{"compound": "dry ice (CO₂)", "method": "DSH", "calculated min. direct gap [eV]": 12.32}
{"compound": "C₈H₈OS₂", "space_group": "P1̄, #2", "method": "r2SCAN+rVV10", "calculated min. direct gap [eV]": 2.274}
{"compound": "Ge₄Zn₂O₄Br₃Cl", "space_group": "P1, #1", "system": "at p = 8 GPa", "method": "HSE06", "calculated min. direct gap [eV]": 2.966}
{"compound": "SbSeBr", "space_group": "P3m1, #156", "method": "DD-RSH-CAM", "calculated min. direct gap [eV]": 1.510, "median ħω of optical transitions [eV]": 4.246}
{"compound": "AlGa₂Sb₂P", "space_group": "Imm2, #44", "method": "SCAN+rVV10", "calculated min. direct gap [eV]": 1.012}
{"compound": "Na₂PbBr₄ (sodium lead bromide)", "space_group": "C2/m, #12", "method": "PBE0", "calculated min. direct gap [eV]": 4.508}
{"compound": "urea phase IV (CH₄N₂O)", "system": "at p = 0.5 GPa", "method": "rVV10", "calculated min. direct gap [eV]": 5.227}
{"compound": "HfZrSnSe₆ (hafnium zirconium tin selenide)", "space_group": "P312, #149", "method": "HSE06", "calculated min. direct gap [eV]": 0.942}
{"compound": "C₆Cl₂N₂S₄", "space_group": "P2₁/c, #14", "system": "at p = 8 GPa", "method": "HSE06+D3(BJ)", "calculated min. direct gap [eV]": 1.085}
{"compound": "Ba₃Mg₂Cu₂Bi₄ intermetallic", "space_group": "P3̄m1, #164", "system": "-2% isotropic strain within the (0001) plane", "method": "B1WC", "calculated min. direct gap [eV]": 0.655}
{"compound": "ZnP₂ (zinc phosphide)", "space_group": "Pna2₁, #33", "system": "at p = 10 GPa", "method": "M05-2X", "calculated min. direct gap [eV]": 4.585, "experimental value": "ZnP2 (P43212) at ambient pressure: smallest direct gap 2.46 eV (at an unstated temperature)"}
{"compound": "Pb3MgS4", "space_group": "P4/mmm", "method": "HLE16", "calculated min. direct gap [eV]": 1.467}
{"compound": "β-InSe", "space_group": "P63/mmc", "system": "+3.6% shear strain between [1-100] and [11-20]", "method": "evGW@r2SCAN", "calculated min. direct gap [eV]": 1.541, "experimental value": "unstrained InSe (P63/mmc): band gap 1.34 eV (12 K, photoluminescence)"}
{"compound": "ZnY2SiN4", "space_group": "I-42m", "method": "GW (G0W0@r2SCAN)", "calculated min. direct gap [eV]": 2.947}
{"compound": "CH₇Ga₃O", "space_group": "P1̄, #2", "system": "-2.4% isotropic strain within the (010) plane", "method": "HSE06+D3(BJ)", "calculated min. direct gap [eV]": 3.742}
{"compound": "MgAgCl₃ (magnesium silver chloride)", "space_group": "P2₁/m, #11", "method": "PBEsol", "calculated min. direct gap [eV]": 2.754}
{"compound": "In₂GaAl₂P₅ (indium gallium aluminum phosphide)", "space_group": "I4̄m2, #119", "method": "evGW@r2SCAN", "calculated min. direct gap [eV]": 2.390}
{"compound": "tetragonal TiCaO₃ perovskite", "system": "-3% isotropic strain within the (001) plane", "method": "PBEsol", "calculated min. direct gap [eV]": 2.326, "experimental value": "unstrained TiCaO3 (orthorhombic perovskite, Pnma): smallest direct gap 3.5 eV (Gamma-Gamma, approximate)"}
{"compound": "ScInAl2N4", "space_group": "Cmmm", "system": "at 1.5 GPa", "method": "HSE06", "calculated min. direct gap [eV]": 3.730}
{"compound": "CaB₄O₇", "space_group": "Cmcm, #63", "system": "+2.4% isotropic strain within the (001) plane", "method": "DD-r2SCANH", "calculated min. direct gap [eV]": 10.42}
{"compound": "Mg₆SnO₈ (magnesium tin oxide)", "space_group": "Fm3̄m, #225", "system": "+1.5% isotropic strain within the (001) plane", "method": "PBEsol", "calculated min. direct gap [eV]": 3.594}
{"compound": "ZnWO₄ (zinc tungsten oxide)", "space_group": "P2/c, #13", "system": "+2% (010) biaxial strain, out-of-plane dimension fixed", "method": "HSE06", "calculated min. direct gap [eV]": 4.497, "avg. in-plane stress (+ = tension) [GPa]": 6.989}
{"compound": "Be2F3I", "space_group": "Cm", "system": "+1% uniaxial strain along [010]", "method": "DD-RSH-CAM", "calculated min. direct gap [eV]": 8.501}
{"compound": "Ag2AlGaSe4", "space_group": "I-4", "method": "PBEsol", "calculated min. direct gap [eV]": 0.649}
{"compound": "Li₆PO₅F", "space_group": "F4̄3m, #216", "method": "r2SCAN", "calculated min. direct gap [eV]": 6.213}
{"compound": "Zn₄P₆N₁₂S", "space_group": "I4̄3m, #217", "system": "uniaxial [111] strain of -4.5%", "method": "HSE06", "calculated min. direct gap [eV]": 5.874}
{"compound": "LiAgAl₂Se₄ (lithium silver aluminum selenide)", "space_group": "I4̄2m, #121", "method": "LDA", "calculated min. direct gap [eV]": 1.413}
{"compound": "Cu₃ClI₂", "space_group": "Imm2, #44", "method": "GW (G0W0@PBEsol)", "calculated min. direct gap [eV]": 1.889}
{"compound": "Sn2TiO4", "space_group": "P42/mbc", "method": "mBEEF", "calculated min. direct gap [eV]": 1.312, "experimental value": "optical gap 1.5 eV (roughly, the onset of the photovoltage, at an unstated temperature, by surface photovoltage spectroscopy, on a powder)"}
{"compound": "CdSnZn2Te4", "space_group": "I-4", "system": "+1.5% biaxial strain in the (001) plane", "method": "r2SCAN", "calculated min. direct gap [eV]": 1.560}
{"compound": "SnPtO₄ (tin platinum oxide)", "space_group": "Cmmm, #65", "system": "-1.5% isotropic strain within the (100) plane", "method": "r2SCAN", "calculated min. direct gap [eV]": 0.223}
{"compound": "TiZrSrBaO₆", "space_group": "P4mm, #99", "method": "AM05", "calculated min. direct gap [eV]": 2.208}